Calculated properties

PBE predicts that TiZrPb2O6 (space group Imm2, no. 44) (remark: doubtful: it includes the strain energy of another functional's geometry) has a formation energy of -2.3 eV/atom.
PBE gives CuO (space group P42/mmc) (+0.75% uniaxial strain along [001]) a lattice constant a of 2.943 Å, a lattice constant c of 5.199 Å, a density of 5.867 g/cm³, a mean distance to the nearest neighbour of 1.963 Å, a shortest distance from Cu to its first shell of neighbours of 1.963 Å and a longest distance from Cu to its first shell of neighbours of 1.963 Å. When unstrained CuO (monoclinic, C2/c) is measured, the density is 6.4 g/cm³ (298 K).
MS2 predicts that W6CoCu (space group Pm-3) has a spin polarisation near the Fermi level of -9.39 % and a largest spin moment on one atom of 1.451 μB.
PBE gives a 2D slab of Sn2SSe a theoretical band gap of 1.0 eV.
AM05 gives half-Heusler NiScSb (remark: without LO-TO splitting) a highest zone-center phonon frequency of 259 cm-1.
EAM (force field) predicts that Co5Ag6Au (space group P3m1) has an elastic constant C44 of 38.38 GPa, a Poisson's ratio (Hill average) of 0.356, a longitudinal speed of sound in a polycrystal of 4.353 km/s, a transverse speed of sound in a polycrystal of 2.059 km/s and an elastic Debye temperature of 281.5 K.
PBEsol predicts that a 2D slab of PtSe2 (in-plane strain: -1.5%, biaxial) has an ionization energy of 5.6 eV.
RPBE gives rock-salt ErSb (-1% (111) biaxial strain) a net magnetic moment of 1.4 μB/atom.
r2SCAN predicts that TaLaBa2O6 (space group R-3, no. 148) (P = 16 GPa) has a theoretical band gap of 4.2 eV.
LDA predicts that Ti2CO2 (space group I-4m2, no. 119) (remark: doubtful: it includes the strain energy of another functional's geometry) has a formation energy of -1.9 eV/atom.
MACE-MPA-0+D3(BJ) (machine-learned potential) gives GaB5N4P2 (space group Amm2, no. 38) (remark: doubtful: it relaxed to a cell whose proportions differ from the given one's by over 8%) a lowest optical phonon at the zone centre (negative if imaginary) of -132.1 cm⁻¹.
SevenNet-0 (machine-learned potential) predicts that Ba2NbZrO6 (space group P4/mmm) (-4.5% biaxial strain in the (100) plane, other dimensions held) has an energy relative to the unstrained cell of 80.69 meV/atom and a mean in-plane stress, positive in tension of -21.89 GPa.
HSE06@PBE predicts that stishovite (SiO2) (P = 2 GPa) has a theoretical band gap of 7.6 eV. Experimentally, SiO2 (P42/mnm) at ambient pressure has an optical gap of 8.75 eV (single crystal, 290 K, optical absorption threshold).
PBE gives Zn2SSe (space group P3m1) (remark: without LO-TO splitting) a highest zone-center phonon frequency of 285 cm-1.
HSE03 gives PtTe2 (space group P-3m1, no. 164) a theoretical band gap of 0.0 eV. When PtTe2 (1T monolayer, P-3m1) is measured, the band gap is 0.51 eV (monolayer, film, scanning tunneling spectroscopy).
PBE gives Al2Pt2CoTi (space group Amm2, no. 38) a formation energy of -0.7 eV/atom.
PBEsol predicts that Sn3P4 (space group P63/m, no. 176) has a bulk modulus of 41 GPa.
PBE predicts that Al2NiTi (space group I4/mmm, no. 139) has a lattice constant a of 4.319 Å, a lattice constant c of 6.089 Å, a density of 4.693 g/cm³, a mean distance to the nearest neighbour of 2.642 Å, a shortest distance from Ti to its first shell of neighbours of 2.642 Å and a longest distance from Ti to its first shell of neighbours of 2.642 Å.
PET-OMat-S (machine-learned potential) predicts that GeCPb6 (space group Cm, no. 8) has a formation energy of 0.4 eV/atom.
PBEsol predicts that BiSrO2Br (space group Cmcm, no. 63) has a bulk modulus of 43 GPa.
PET-OMat-S (machine-learned potential) predicts that L10 PtPd (space group P4/mmm, no. 123) has a bulk modulus of 204 GPa.
HSE03 predicts that rock-salt CrN (space group Fm-3m, no. 225) (remark: not the ground state) has a theoretical band gap of 0.0 eV.
r2SCAN gives Hf2ZrBa3O9 (space group P-3m1, no. 164) (remark: without LO-TO splitting) a highest zone-center phonon frequency of 791 cm-1.
PBE gives AlSc2InO6 (space group R3, no. 146) (+0.5% (0001) biaxial strain) (remark: doubtful: it includes the strain energy of another functional's geometry) an energy relative to the unstrained cell of -4.824 meV/atom.
PBE predicts that Al5InN6 (space group P2/m) has a mean distance from the Al site to its 6 nearest neighbours of 2.077 Å.
Stillinger-Weber (force field) gives a sheet of Mo2SeS3 (+1.6% biaxial strain in its plane) an energy relative to the unstrained cell of 5.696 meV/atom and a mean in-plane stress, positive in tension of 1.904 N/m.
PBE gives o-HfO2 (space group Pca21, no. 29) ((001) plane strained biaxially by +2%, remaining dimensions unchanged) a hole mass (harmonic mean over directions) of 1.998 m_e, an energy relative to the unstrained cell of 11.66 meV/atom and a mean in-plane stress, positive in tension of 7.803 GPa.
PBE+D3(BJ) gives InN (space group F-43m) (-2% biaxial strain in the (001) plane) an energy relative to the unstrained cell of 5.305 meV/atom and a mean in-plane stress, positive in tension of -2.753 GPa.
PBE gives Cd6S5Se (space group C2/m) a mean distance from the Cd site to its 6 nearest neighbours of 2.765 Å.
LDA gives W2Nb2S7Se (space group P3m1, no. 156) (-3% axial strain in the [1-100] direction) a density of states within about 0.4 eV of the Fermi level of 0.363 states/eV per atom.
MACE-MPA-0 (machine-learned potential) predicts that TaNb3V2N6 (space group P3m1) (+0.75% biaxial strain in the (0001) plane) has a volume of 10 Å³/atom.
SevenNet-0 (machine-learned potential) gives Hf3Na2Cl8 (space group R-3m, no. 166) a lowest optical phonon at the zone centre (negative if imaginary) of -99.03 cm⁻¹.